First-principles data

* ordered Ge0.25Si0.75 in Imm2, orthorhombic, +1% biaxial strain parallel to (010): PBEsol longest Ge bond length in the first coordination shell 2.453 Å, strain perpendicular to the (010) plane -0.336 %
* InBP2 in R3m, rhombohedral, +3% equibiaxial strain in (10-10), other strain components zero: LDA density of electronic states g(E) within roughly 0.2 eV on either side of the Fermi level 0.070 states/eV per atom
* Cs2Co3N2S in P6/mmm, hexagonal: LDA density of electronic states g(E) within roughly 0.2 eV on either side of the Fermi level 1.592 states/eV per atom, degree of spin polarisation around E_F -57.13 %, maximum local spin moment 0.753 Bohr magnetons
* VWSSe3 in P3m1, trigonal: PBEsol density of electronic states g(E) within roughly 0.2 eV on either side of the Fermi level 0.354 states/eV per atom, degree of spin polarisation around E_F -40.73 %, maximum local spin moment 0.685 Bohr magnetons
* NiCO3 (nickelous carbonate) in R-3c, rhombohedral: r2SCAN (remark: not the ground state) maximum local spin moment 1.712 Bohr magnetons; vs expt.: ordered moment = 1.9 μB (for Ni, at 4.5 K, by neutron diffraction, on a powder)
* VNbN in P3m1, trigonal: PET-OMat-S (machine-learned potential) C44 64.45 GPa, VRH Poisson's ratio 0.327, longitudinal wave velocity of the polycrystalline aggregate 6.951 km/s, transverse wave speed c_T in a polycrystalline solid 3.524 km/s, Debye temperature (elastic) 509.0 K
* HfMo2TiO8 in P2/m, monoclinic, uniaxially strained by +0.5% along [001]: r2SCAN mean atomic volume 11.5 Å3/atom
* TlCl in Fm-3m, +0.75% uniaxial strain along [001]: GW (G0W0 from PBE) computed E_gap 3.96 eV; vs expt.: unstrained TlCl (Pm-3m): band gap = 3.22 eV (indirect)
* Pt7PdGeSi7 in Pm, monoclinic, uniaxially strained by +1.5% along [001]: r2SCAN unit-cell parameter a 5.604 Å, unit-cell parameter b 7.180 Å, c-axis lattice parameter 6.084 Å, density 11.81 g/cm^3, average nearest-neighbor distance 2.427 Å, minimum distance from Si to its nearest neighbors 2.407 Å
* Mn4PtO5 in P2/m: PBE+U formation enthalpy -1.52 eV/atom
* HfGeO4 (hafnium germanate) in Cmmm, orthorhombic: r2SCAN mean atomic volume 10.9 Å3/atom; vs expt.: HfGeO4 (I41/a): volume = 10.34 Å³/atom (diffraction)
* WGe in Pmma: LDA density of electronic states g(E) within roughly 0.2 eV on either side of the Fermi level 0.924 states/eV per atom
* Ga3Al3P5As in P3m1, trigonal, +1% equibiaxial strain in (0001), other strain components zero: PBEsol hole conductivity effective mass (directional harmonic mean) 0.322 m0, strain energy per atom 2.451 meV atom⁻¹, mean in-plane stress σ_∥ (positive = tensile) 1.978 GPa
* Y3TaO7 in Cmcm, on the lattice of Sc3TaO7: r²SCAN+rVV10 conduction-band effective mass 1.14 m0
* BaLaFe2O6 in Fm-3m, cubic, FM ordering: PBEsol computed E_gap 0.00 eV
* wurtzite GaN in P63mc, +3% biaxial strain in the (0001) plane: r2SCAN strain energy per atom 27.27 meV atom⁻¹, mean in-plane stress σ_∥ (positive = tensile) 12.25 GPa